AlI3 (space group P2_1/c, #14)
functional: BEEF-vdW, with its ensemble's spread
E_form: -0.69 eV per atom
expt.: formation enthalpy = -314.6 kJ/mol, or -0.8152 eV/atom (298.15 K)

brannerite-type MgV2O6 (space group C2/m)
functional: LAK
E_form: -2.71 eV per atom
expt.: formation enthalpy = -2208.3 kJ/mol (298 K)

FeB-type YPt (space group Pnma, #62)
functional: DFT-LDA
E_form: -1.26 eV per atom
expt.: formation enthalpy = -208 kJ/mol (powder, direct synthesis calorimetry at 1473 K)

alpha-SbO2
functional: HSE06+D3
E_form: -1.41 eV per atom
expt.: formation enthalpy = -907.5 kJ/mol for Sb2O4 (cervantite, 298.15 K)

Sr2(VO)3(SeO3)5 (space group Pnma, #62)
functional: r2SCAN+U
E_form: -1.85 eV per atom

Cu2Sb-type Mn2Sb
functional: r2SCAN meta-GGA
E_form: -0.17 eV per atom
expt.: formation enthalpy = -7.8 kcal/mol (298 K)

beta-MnS
functional: LAK
E_form: -1.25 eV per atom
expt.: formation enthalpy = -47.6 kcal/mol (β, sphalerite, 298 K)

KEuGeS4 (space group P2_1, #4)
functional: HSEsol
E_form: -1.23 eV per atom

rock-salt TaN
functional: HSE06 hybrid DFT
E_form: -0.90 eV per atom
expt.: TaN (phase not stated): formation enthalpy = -252.4 kJ/mol (298 K)

rock-salt RbI (space group Fm-3m)
functional: LAK
E_form: -1.69 eV per atom
expt.: formation enthalpy = -1.7 eV/atom (298 K)

CoPS3 (space group C2/m, #12)
functional: PBE0
E_form: -0.54 eV per atom

η-AuSn4 (space group Ccce)
functional: DFT (PBEsol)
E_form: -0.11 eV per atom
expt.: AuSn4 (η, Aea2): formation enthalpy = -38.7 kJ/mol (273 K)

euclase (BeAlSiO4(OH))
functional: revPBE+D3
E_form: -2.49 eV per atom
expt.: formation enthalpy = -2533 kJ/mol (euclase, 298 K)

rutile FeF2
functional: HSE06+D3
remark: D3 may have made this false
E_form: -2.62 eV per atom
expt.: formation enthalpy = -2.46 eV/atom (298 K, thermochemical tables)

alpha-Cr2O3
functional: DFT (PBE)
E_form: -1.98 eV per atom
expt.: formation enthalpy = -1140 kJ/mol (trigonal, 298 K)

L21 Ni2NbGa
functional: r2SCAN+rVV10
E_form: -0.37 eV per atom